Computed values

| compound | symmetry | system | theory | remark | result | measured |
|---|---|---|---|---|---|---|
| aluminum orthoarsenate | Fd-3m | - | PBEsol | - | volume 10.5 A^3/atom | AlAsO4 (P3121): volume = 13.68 Å³/atom (diffraction) |
| InGaBSb3 | Imm2 | - | PBEsol | - | frequency of the lowest Γ-point optical mode (negative values denote imaginary frequencies) 36.43 1/cm | - |
| ordered Zn0.75Cd0.25At2 | P-3m1 | - | rVV10 | - | bulk modulus B_0 22 GPa | - |
| Mo3Ru | P4/mmm | - | LDA | - | DOS within ~0.2 eV of E_F 1.140 states/eV per atom; avg. Fermi velocity v_F 3.613 10⁵ m/s | - |
| Mg2VTaN4 | P2/m | - | HSE06 | - | max. atomic spin moment m_s 1.573 μB | - |
| SbGa2Al2N5 | R3m | - | r2SCAN | doubtful | frequency of the lowest Γ-point optical mode (negative values denote imaginary frequencies) 34.16 1/cm | - |
| Cs2KRbAgAuP2 | P1 | - | SevenNet-l3i5 (machine-learned potential) | - | transverse wave speed c_T in a polycrystalline solid 1.035 km/s; Debye temperature from elastic constants 106.7 K | - |
| AgAu2In | P4/mmm | - | SevenNet-0 (machine-learned potential) | - | highest phonon frequency at q = 0 for the cell used in the calculation 127.3 1/cm | - |
| ordered CdGe0.5Si0.5N2 | I-4 | - | r2SCAN+D3(BJ) | - | frequency of the lowest Γ-point optical mode (negative values denote imaginary frequencies) 123.9 1/cm; ε_∞ (isotropic average) 5.642; n_avg (long-wavelength limit, mean over directions) 2.375; optical birefringence (extraordinary minus ordinary) -0.048 | - |
| TaNbCN | Pmma | - | PET-OMat-S (machine-learned potential) | - | VRH shear modulus G 149.5 GPa; Young's modulus (Voigt–Reuss–Hill average) 386.6 GPa; Poisson's ratio ν_H in the Hill approximation 0.293; longitudinal sound speed in the polycrystalline material 6.730 km/s; transverse wave speed c_T in a polycrystalline solid 3.640 km/s; Debye temperature from elastic constants 543.3 K | - |
| Mg2Pt4Zn2B | I4/mmm | - | PBEsol | - | DOS within ~0.2 eV of E_F 0.285 states/eV per atom | - |
| ordered Ba0.5Sr0.5SnN2 | I-4 | -0.5% uniaxial strain parallel to [110] | HSE06 | - | calculated direct gap E_g,dir 2.283 eV | - |
| TiMoPd | P4/nmm | - | PBEsol | - | enthalpy of formation -0.43 eV per atom | - |
| ordered Cd0.5Mg0.5S0.25Te0.75 | Amm2 | - | PBEsol | - | average electron effective mass 0.14 m_e | - |
| Sc5FeSe6 | P-31m | lattice parameters set to Sc5FeTe6 values | PBEsol | - | net spin moment 0.24 μB per atom | - |
| MnCo2Ge | Fm-3m | +0.8% uniaxial strain along [111] | HSE06 | without LO-TO splitting | highest-frequency Γ mode without LO–TO splitting 279 1/cm | - |
| SnPb3S2Se2 | Cm | - | PBEsol | - | enthalpy of formation -0.52 eV per atom | - |
| MgRhCu2 | P4/mmm | - | r2SCAN | - | volume 13.2 A^3/atom | - |
| Sc4Cu3Ag | Im-3m | - | PBEsol | - | calculated density 5.722 g/cm³; mean NN distance 2.825 Å; lattice parameter a 6.524 Å; mean Ag–neighbor distance (8 nearest neighbors) 2.825 Å; mean Cu–neighbor distance (8 nearest neighbors) 2.825 Å | - |
| CaCdGa3 | F222 | - | r2SCAN | - | lattice parameter a 6.092 Å; lattice constant b 6.093 Å; lattice parameter c 11.24 Å; calculated density 5.757 g/cm³; mean NN distance 2.704 Å; mean Cd–neighbor distance (4 nearest neighbors) 2.677 Å | - |
| Sc2AuIn | P4/mmm | pressure: 1 GPa | HSE06 | doubtful: differences from other cells or methods may come from unequal k-meshes, smearings or other settings; without LO-TO splitting | highest-frequency Γ mode without LO–TO splitting 246 1/cm | - |
| MgYCu2 | Fm-3m | lattice parameters set to MgYAu2 values | HISS | - | calculated bandgap energy 0.00 eV | - |
| Ba2As | I4/mmm | - | r2SCAN | without LO-TO splitting | highest-frequency Γ mode without LO–TO splitting 139 1/cm | - |
| Cu5Ag | P-6m2 | - | PET-OMAD-S (machine-learned potential) | without LO-TO splitting | highest-frequency Γ mode without LO–TO splitting 249 1/cm | - |
| Pd3Ag3Sn2 | P-6m2 | - | PBEsol | - | intrinsic resistivity at 300 K 14.7 uOhm cm | - |
| Pb3HgSTe3 | R3m | - | r2SCAN | - | enthalpy of formation -0.40 eV per atom | - |
| Nb5WC3 | P3m1 | - | r2SCAN+SOC | - | volume 13.8 A^3/atom | - |
| MnGa4 | Pnnm | - | rVV10 | not the ground state | DOS within ~0.2 eV of E_F 0.454 states/eV per atom; spin polarisation near the Fermi level -1.37 %; max. atomic spin moment m_s 3.096 μB | MnGa4 (cubic PtHg4 type, Im-3m): ordered moment = 0.8 μB (for Mn, 1.5 K, neutron powder diffraction) |
| phase III nitrate of potash | - | - | PBEsol | without LO-TO splitting | highest-frequency Γ mode without LO–TO splitting 1381 1/cm | - |
| SrRh2As2 | P3221 | - | PET-MAD-S 1.6 (machine-learned potential) | - | VRH shear modulus G 32.17 GPa; Young's modulus (Voigt–Reuss–Hill average) 87.12 GPa; elastic stiffness coefficient c11 134.1 GPa; elastic stiffness coefficient c12 89.08 GPa; elastic stiffness coefficient c13 72.00 GPa; elastic stiffness coefficient c33 160.5 GPa | - |
| Ca2PdCuP2 | P-6m2 | - | PBEsol | - | elastic stiffness coefficient c33 105.5 GPa; elastic stiffness coefficient c44 37.81 GPa; Poisson's ratio ν_H in the Hill approximation 0.293; longitudinal sound speed in the polycrystalline material 5.494 km/s; transverse wave speed c_T in a polycrystalline solid 2.974 km/s; Debye temperature from elastic constants 372.1 K | - |
| Zr3N2 | R-3m | - | HSE06 | - | frequency of the lowest Γ-point optical mode (negative values denote imaginary frequencies) 105.0 1/cm | - |